First-principles data

crystal  symmetry  case  functional  remark  result  expt.
RhAu  No. 187  -  DFT-PBEsol  -  volume 15 Å³/atom  -
GaBP2  No. 8  -  DFT-PBEsol  -  formation energy -0.3 eV/atom  -
AuCu2  No. 71  -  DFT-HSE06  doubtful: it includes the strain energy of another functional's geometry  formation energy -0.1 eV/atom  -
xenotime-type LuPO4  -  +3% axial strain in the [001] direction  DFT-r2SCAN  without LO-TO splitting  highest zone-center phonon 1053 cm-1  unstrained LuPO4 (I41/amd): highest zone-centre phonon = 1069 cm⁻¹ (single crystal, polarized micro-Raman at room temperature)
ordered Ta0.5Nb0.5Mo  No. 12  -  WC  -  density of states within about 0.2 eV of the Fermi level 0.696 states/eV per atom; mean Fermi velocity 6.547 10⁵ m/s  -
TeS2  No. 166  -1% biaxial strain parallel to (0001)  PET-OMAD-S+D3(BJ) (machine-learned potential)  doubtful: it relaxed to a cell whose proportions differ from the given one's by over 8%  lowest optical phonon at the zone centre (negative if imaginary) 118.7 cm⁻¹  -
PtZr2S2Se4  No. 156  -  rVV10  -  bulk modulus 40 GPa  -
chalcopyrite MgSiAs2  I-42d  -2% biaxial strain in the (110) plane  DFT (LDA)  -  energy relative to the unstrained cell 5.656 meV/atom; mean in-plane stress, positive in tension -1.904 GPa  -